First-principles data

| crystal | space group | system | method | remark | result | lab value |
|---|---|---|---|---|---|---|
| BiSbTe3 | - | sheet, +2.4% biaxial strain in its plane | PBEsol+D3 | - | electron affinity 4.68 eV | - |
| C1 Hf2 N2 Zr1 | C2 | biaxial ε∥ = +2.4%, (001) plane | SevenNet-0 (machine-learned potential) | - | energy relative to the unstrained cell 15.65 meV/atom; mean in-plane stress, positive in tension 8.360 GPa | - |
| Na3In | I4/mmm | at 6 GPa | PBE | - | volume 23.4 Å³ per atom | - |
| Co6 Ir1 | P-3m1 | - | PET-OMat-S (machine-learned potential) | without LO-TO splitting | highest zone-center phonon frequency 282 cm⁻¹ | - |
| tetragonal rutile SnO2 | - | biaxial ε∥ = +3%, (001) plane | PW91 | without LO-TO splitting | highest zone-center phonon frequency 656 cm⁻¹ | unstrained SnO2 (rutile, P42/mnm): highest zone-centre phonon 782 cm⁻¹ (single crystal, B2g) |
| As1 Br1 Hg2 | R3m | cell parameters taken from Hg2AsCl | PBEsol | - | mean distance to the nearest neighbour 2.622 Å; mean distance from the Br site to its 4 nearest neighbours 2.932 Å | - |
| rock-salt CsCl | Fm-3m | - | PBE | - | static dielectric constant 6.5 | CsCl (CsCl structure, Pm-3m): static permittivity 6.89 (200 K) |
| In1 Li1 O1 | P4/mmm | +1.5% biaxial strain in (001), no Poisson relaxation | PBEsol | - | density of states within about 0.2 eV of the Fermi level 0.160 states/eV per atom; energy relative to the unstrained cell 2.387 meV/atom; mean in-plane stress, positive in tension 2.236 GPa | - |
| In4 S1 Se3 | Cm | - | r2SCAN+D3(BJ) | - | density 5.253 g/cm³; mean distance to the nearest neighbour 2.600 Å; lattice constant a 16.90 Å; lattice constant b 3.985 Å; lattice constant c 6.898 Å; β of the conventional cell 97.77 ° | - |
| In2GaAlP4 | Cm | -1% biaxial strain in the (001) plane | PBEsol | - | energy relative to the unstrained cell 1.851 meV/atom; mean in-plane stress, positive in tension -1.319 GPa | - |
| ScInN2 | P4/mmm | -1.5% uniaxial strain along [100] | mBJ | - | calculated smallest direct gap 1.987 eV | - |
| Ge3 Si4 Sn3 | Imm2 | +3.6% biaxial strain in (100), no Poisson relaxation | PBE | - | mean distance to the nearest neighbour 2.571 Å; shortest distance from Sn to its first shell of neighbours 2.649 Å; longest distance from Sn to its first shell of neighbours 2.718 Å | - |
| Au1 Bi1 Cu1 In1 | P3m1 | - | PET-OMat-S (machine-learned potential) | - | volume 22.6 Å³ per atom | - |
| Cr1 Mn1 Te2 | P-3m1 | - | SevenNet-l3i5 (machine-learned potential) | - | volume 22.6 Å³ per atom | - |
| Br1 P1 Zn2 | R3m | [11-20], [1-100] shear strain component = +1.12% | PBE+D3(BJ) | - | energy relative to the unstrained cell 0.203 meV/atom; shear stress 0.280 GPa | - |
| Cd6 S1 Se3 Te2 | P3m1 | - | PBEsol | - | volume 29.6 Å³ per atom | - |
| Pb1 S1 | - | nanosheet | HSE06@PBE | - | calculated band gap 2.18 eV | - |
| As2 Se1 Te2 | - | nanosheet | PBEsol | - | mean distance to the nearest neighbour 2.788 Å; height between the outermost atoms 6.559 Å; lattice constant a 3.918 Å; mean distance from the As site to its 6 nearest neighbours 2.794 Å | - |
| LiNbNCl | P-6m2 | - | r2SCAN+D3(BJ) | - | density of states within about 0.2 eV of the Fermi level 0.503 states/eV per atom | - |
| Ag1 C2 In1 P2 | P-3m1 | external pressure of 3 GPa | PET-OMAD-S (machine-learned potential) | - | volume 13.8 Å³ per atom | - |
| Al1 C1 O1 Sc1 | R3m | external pressure of 20 GPa | PBEsol | - | lattice constant a 3.133 Å; lattice constant c 16.43 Å; density 3.565 g/cm³; mean distance to the nearest neighbour 1.885 Å; mean distance from the Sc site to its 4 nearest neighbours 2.028 Å | - |
| wurtzite SiGe | P63mc | - | PBE | - | lattice constant a 3.944 Å; lattice constant c 6.509 Å; density 3.815 g/cm³; mean distance to the nearest neighbour 2.419 Å; shortest distance from Si to its first shell of neighbours 2.419 Å; longest distance from Si to its first shell of neighbours 2.436 Å | - |
| Fe1 Sb2 Sc3 Y3 | Amm2 | +2% [010] uniaxial strain, lateral dimensions fixed | PBEsol | - | calculated band gap 0.00 eV | - |
| Ga3 Lu1 O6 | Cm | biaxial ε∥ = +2.4%, (010) plane | PBE | - | mean in-plane stress, positive in tension 6.236 GPa | - |
| I2 Te1 | P42/mnm | - | r2SCAN+D3(BJ) | - | hole mass (harmonic mean over directions) 0.852 m_e | - |
| Ag1 Al1 Cu2 | R-3m | external pressure of 4.5 GPa | SevenNet-l3i5 (machine-learned potential) | - | volume 13.6 Å³ per atom | - |
| Al3 B1 N6 Y2 | Cm | - | PBE | - | mean distance from the Y site to its 4 nearest neighbours 2.255 Å | - |
| Al2 Co2 Ti1 W1 | P-4m2 | - | PET-OMat-S (machine-learned potential) | - | volume 13.5 Å³ per atom | - |
| tetragonal ZrO2 | - | - | PBEsol | doubtful | hole mass (harmonic mean over directions) 1.545 m_e | - |
| HoAs | Fm-3m | -1.5% biaxial strain in the (110) plane | PBEsol | not the ground state | net magnetic moment 1.92 μB per atom | - |
| S3 Te1 W1 Zr1 | P3m1 | - | PBE+D3(BJ) | - | volume 20.5 Å³ per atom | - |
| Au1 Cu1 Sn2 | P-3m1 | uniaxial strain ε = -3% along [1-100] | PBE | - | lattice constant a 4.237 Å; lattice constant c 5.351 Å; density 9.698 g/cm³; mean distance to the nearest neighbour 2.709 Å; shortest distance from Sn to its first shell of neighbours 2.743 Å; longest distance from Sn to its first shell of neighbours 2.876 Å | unstrained Au1 Cu1 Sn2 (P-3m1): a = 4.26, c = 5.269 Å (single crystal, X-ray diffraction) |